Calculated properties

Within BLYP, CuAuO2 [R-3m, no. 166] (8 GPa) (remark: doubtful: the run may have ended in a false, metastable or unconverged electronic or spin state) is found to have a density of electronic states g(E) within roughly 0.2 eV on either side of the Fermi level of 0.933 states/eV per atom, a mean magnitude of the group velocity on the Fermi surface of 2.649 10⁵ m/s and a maximum local spin moment of 0.000 μB.

α-Si3N4 ((0001)-plane biaxial strain: -2.25%) was studied in GFN1-xTB (tight binding), where its volume per atom equals 11.1 Å3/atom. As measured, unstrained Si3N4 (P31c) has a volume of 10.49 Å³/atom (diffraction).

Cs2SnCdBr3Cl3 [Pmmm, no. 47] (constrained to the Cs2SnGeBr3Cl3 lattice) was studied in PBEsol, where its average nearest-neighbor distance equals 2.916 Å and its ⟨d_NN⟩ (Cd site, 6-fold coordination) equals 2.713 Å.

Within r2SCAN+D3(BJ), sulvanite-type Cu3TaSe4 (+1.6% axial strain in the [111] direction) (remark: without LO-TO splitting) is found to have an ω_max(Γ) of 281 cm⁻¹.

Eu2Cu9Mn3P7 [Pm] was studied in PBE+U, where its net magnetization equals 0.49 μ_B/atom.

RuNi2Cu [R3m, no. 160] was studied in PBEsol, where its E_f equals 0.15 eV per atom.

Within r²SCAN, antifluorite Rb2S ((001)-plane biaxial strain: -3%) (remark: without LO-TO splitting) is found to have an ω_max(Γ) of 162 cm⁻¹.

Ga2NP [P3m1] (-3% biaxial strain in the (0001) plane, other dimensions held) was studied in revTPSS, where its density of electronic states g(E) within roughly 0.2 eV on either side of the Fermi level equals 0.089 states/eV per atom.

Within PBE, CdCr2S4 thiospinel is found to have a volume per atom of 19.5 Å3/atom. Measurements on it find a volume of 19.05 Å³/atom (diffraction).

A 2D slab of SnPt4Se10 (+3% in-plane biaxial strain) was studied in PBE, where its strain energy per atom equals 19.84 meV atom⁻¹ and its average in-plane stress σ_2D (+ tensile, − compressive) equals 2.433 N/m.

Sc4Al3Ru [Im-3m] was studied in PBE, where its bulk modulus equals 93 GPa.

Within PBE0@PBE, In3AlO6 [R3, no. 146] (under biaxial strain of +2.4% in the (10-10) plane, other dimensions fixed) is found to have a computed lowest direct bandgap of 3.485 eV.